Simulation summary

With DFT-PBEsol, we obtain for RaSrCaFeS6 in F-43m, cubic (collinear AFM, moments changing sign from one (111) plane to the next) a net magnetic moment μ of 0.0 μB/atom.
Calculations on SrLa2SnO6 in R-3, rhombohedral with DFT-PBEsol yield a lowest ω_opt(Γ) (< 0 if imaginary) of 114.8 1/cm, an average high-frequency dielectric constant of 4.334, a directionally averaged long-wavelength refractive index of 2.082 and a Δn (ne − no) of -0.079.
With PET-MAD-S 1.6 (machine-learned potential), we obtain for La3Au3Sb2AsH3 in R3, rhombohedral a modulus of rigidity (Hill average) of 29.10 GPa, an E_Hill of 76.71 GPa, a second-order elastic constant C11 of 128.4 GPa, a second-order elastic constant C12 of 60.12 GPa, a second-order elastic constant C13 of 47.87 GPa and a second-order elastic constant C33 of 83.95 GPa.
Calculations on Mg2MoInO6 in R3 with DFT-PBEsol yield a maximum local spin moment of 0.469 Bohr magnetons.
With DFT-r2SCAN, we obtain for AgBiSiSe4 in C2, monoclinic (C2 ordering) an electron effective mass m* of 1.16 m_0.
With DFT-PBEsol, we obtain for Ti6Sb2O in C2/m, monoclinic a lowest ω_opt(Γ) (< 0 if imaginary) of 64.22 1/cm.
With DFT-PBEsol, we obtain for V4N3 in R-3m a density of states within about 0.2 eV of the Fermi energy of 0.650 states/eV per atom.
Calculations on In2Ga3Al3P8 in P3m1, trigonal with PET-OMat-S (machine-learned potential) yield a second-order elastic constant C44 of 35.13 GPa, a ν (Hill average) of 0.258, an empirical-model Hv of 6.257 GPa, a vL (polycrystal) of 5.953 km/s, a transverse wave speed cT in a polycrystalline solid of 3.398 km/s and a Debye temperature from elastic constants of 400.0 K.
With BLYP, we obtain for Au7Co in Fm-3m, cubic (at the lattice parameters of Ir7Co) a net magnetic moment μ of 0.1 μB/atom.
Calculations on graphite (carbon) in P6_3/mmc, hexagonal with rVV10 yield an atomic volume of 9 Å³/atom. Measurements on it find a volume of 8.82 Å³/atom (diffraction).
With DFT-r2SCAN, we obtain for K3Ag3SbAs in R3m, rhombohedral (P = 3 GPa) a median photon energy hν for optical transitions of 3.110 eV.
With PET-OMat-S (machine-learned potential), we obtain for Sn2C5Si in Pmm2, orthorhombic an atomic volume of 13 Å³/atom.